formula & symmetry & case & expt. & functional & remark & result \\
\hline
CuInMo$_{3}$I$_{8}$ & P$\bar{1}$, triclinic & - & - & r2SCAN+rVV10 & - & volume 32.9 Å³ per atom \\
Ta4Mo2Re2O23 & R32 & - & - & r2SCAN+rVV10 & - & volume 14.0 Å³ per atom \\
BeAl2Si34C36 & Cm & no spin & - & DFT-r2SCAN & - & cohesive energy 6.32 eV/atom \\
4H-InN & P6$_{3}$mc, hexagonal & - & - & the study of doping limits (r2SCAN, against HSE06's band edges) & - & p-type doping limit above the valence-band top 0.07 eV; n-type doping limit below the conduction-band bottom -3.05 eV \\
Sr$_{2}$GaTaO$_{6}$ & I4/m, tetragonal & - & - & DFT-r2SCAN & - & calculated least direct gap 4.61 eV \\
CuInSiS$_{4}$ & I$\bar{4}$, tetragonal & - & - & r2SCAN+rVV10 & - & formation energy -0.68 eV per atom \\
delafossite CuAlO$_{2}$ & R$\bar{3}$m, rhombohedral & - & - & DFT-r2SCAN & - & formation energy -2.29 eV per atom \\
UTaC$_{2}$ & P6$_{3}$/mmc, hexagonal & - & - & DFT-r2SCAN & - & density 14.41 g/cm³; energy above competing phases -102 meV/atom; cohesive energy 7.79 eV/atom; states at Fermi level 0.60 per eV per atom \\
Mn2Co2Ni2SnGe & P-4m2 & - & - & DFT-r2SCAN & - & shear modulus 82 GPa; Young's modulus 210 GPa \\
rhombohedral Sb$_{2}$Se$_{3}$ & - & - & Sb2Se3 (Pnma): volume 27.09 Å³/atom (diffraction) & r2SCAN+rVV10 & - & volume 27.2 Å³ per atom \\
orthorhombic LiInS$_{2}$ & - & - & - & HSE06 with spin-orbit coupling & - & excess of the least direct gap over the band gap by HSE06 with spin-orbit coupling 0.00 eV; narrowing of HSE06's band gap by spin-orbit coupling 0.03 eV \\
Th5N4H8 & R-3m & (0001) surface & - & DFT-r2SCAN & - & surface energy 0.48 J/m² \\
orthorhombic SrPbO$_{3}$ & - & start: r²SCAN & band gap 1.76 eV (optical) & G0W0 from r2SCAN & - & least direct gap by G0W0 from r2SCAN 1.57 eV; excess of the least direct gap over the band gap by G0W0 from r2SCAN 0.00 eV \\
PbNi$_{6}$O$_{7}$ & P4/nmm, tetragonal & - & - & r2SCAN+U & - & shear modulus 55 GPa; Young's modulus 134 GPa \\
LaPtSb & F$\bar{4}$3m, cubic & - & - & DFT-r2SCAN & - & calculated least direct gap 0.31 eV; calculated band gap with spin-orbit coupling 0.14 eV \\
Rb$_{2}$LiLaH$_{6}$ (111) & Fm$\bar{3}$m, cubic & - & - & DFT-r2SCAN & perhaps lowered by a distortion & surface energy 0.44 J/m² \\
D022 TaAl$_{3}$ (112) & - & - & TaAl3 (phase not stated): work function 3 eV (1500 K, approximate) & DFT-r2SCAN & - & work function 4.36 eV \\
HfTiPd6 & P63/mmc & (10-11) surface & - & DFT-r2SCAN & - & surface energy 1.99 J/m² \\
barium hexafluorostannate & #148 & - & - & DFT-r2SCAN & - & density 5.26 g/cm³; energy above competing phases -105 meV/atom; cohesive energy 4.69 eV/atom \\
CoNiRhZn & F$\bar{4}$3m, cubic & - & - & DFT-r2SCAN & - & density 9.62 g/cm³; energy above competing phases 113 meV/atom; cohesive energy 4.19 eV/atom; states at Fermi level 1.29 per eV per atom \\
ReAu$_{11}$Bi$_{6}$Sb$_{12}$Te$_{6}$ & P$\bar{3}$, trigonal & - & - & DFT-r2SCAN & - & formation energy -0.01 eV per atom \\
Eu$_{3}$GaO (121) & Imma, orthorhombic & - & - & RPBE & on (121), next to Eu and Ga & barrier to splitting adsorbed N2 in RPBE 0.49 eV; energy of N2's fragments side by side in RPBE -1.85 eV \\
Zn$_{15}$Hf$_{16}$GeO$_{48}$ & R3, rhombohedral & - & - & DFT-r2SCAN & - & magnetic moment 0.00 μB per atom \\
BaP$_{10}$ & Cmc2$_{1}$, orthorhombic & $\mathrm{Si_{P}}$ defect & - & r2SCAN, against HSE06's band edges & - & defect's donor level, below the conduction-band bottom 1.20 eV; defect's deepest level, from the nearer band edge 0.97 eV; dopant acceptor level above the valence-band top 0.97 eV \\
LaAsO$_{4}$ & I4$_{1}$/amd, tetragonal & - & - & DFT-HSE06 & - & calculated band gap 6.16 eV \\
rock-salt NaF & Fm$\bar{3}$m, cubic & - & - & TDDFT on the F centre (PBE0, in an embedded cluster) & - & mean energy of the F centre's absorption band by TDDFT 4.37 eV; photon energy of the lowest part of the F centre's band by TDDFT 4.37 eV; splitting of the F centre's band by TDDFT 0.00 eV \\
Sc$_{6}$Nb$_{3}$C$_{8}$ & P$\bar{3}$1m, trigonal & - & - & DFT-r2SCAN & - & magnetic moment 0.05 μB per atom \\
MnIr2 & Cmcm & (010) surface & - & DFT-r2SCAN & - & work function 4.96 eV \\
KIn$_{3}$As$_{2}$Se$_{2}$ & I$\bar{4}$m2, tetragonal & - & - & G0W0 from r2SCAN (with r2SCAN's spin-orbit coupling added) & - & calculated least direct gap by G0W0 with spin-orbit coupling 1.20 eV; calculated excess of the least direct gap over the band gap by G0W0 with spin-orbit coupling 0.03 eV \\
Ba$_{2}$PI (10$\bar{1}$7) & R$\bar{3}$m, rhombohedral & - & - & r2SCAN+rVV10 & - & surface energy 0.45 J/m² \\
Ca$_{2}$Be(SO$_{4}$)F$_{4}$ & Amm2, orthorhombic & - & - & r2SCAN+rVV10 & - & bulk modulus 73 GPa \\
ScBS$_{3}$ & R$\bar{3}$, rhombohedral & - & - & DFT-r2SCAN & - & shear modulus 18 GPa; Young's modulus 45 GPa \\